First-principles data

Task: estimate the r2SCAN+rVV10 result for CaSnSe₂ (I4₁/amd, #141).
Answer: calculated least direct gap 0.79 eV

Task: estimate the r²SCAN result for Ta₃AlC₂ MAX phase (101̄1).
Answer: surface energy 2.53 J/m2

Task: estimate the r2SCAN+U+rVV10 result for CaVO₂ (R3̄m, #166).
Answer: bulk modulus 152 GPa

Task: estimate the r²SCAN result for MnCu₇ (Fm3̄m, #225).
Answer: shear modulus 57 GPa and Young's modulus 151 GPa

Q: What does PBEsol give for the (0001) surface of Ti2Ni3Zn (P-3m1) (no spin)?
A: The surface energy is 2.08 J/m2.

Task: estimate the r2SCAN+U result for VP₂O₇ (P2₁, #4).
Answer: shear modulus 42 GPa and Young's modulus 105 GPa

Task: estimate the r²SCAN result for ThOs₂Ge₂ (I4/mmm, #139).
Answer: volume 18.4 Å³/atom

Q: What does HSE06 give for zinc-blende BP (F-43m)?
A: The calculated least direct gap is 4.35 eV, the density is 3.00 g/cm³ and the energy above competing phases is -303 meV/atom.
In the lab, it shows a density of 2.97 g/cm³ (cubic, theoretical density). In the lab, BP (F-43m) shows a smallest direct gap of 4.25 eV (film, photo- and electroreflectance).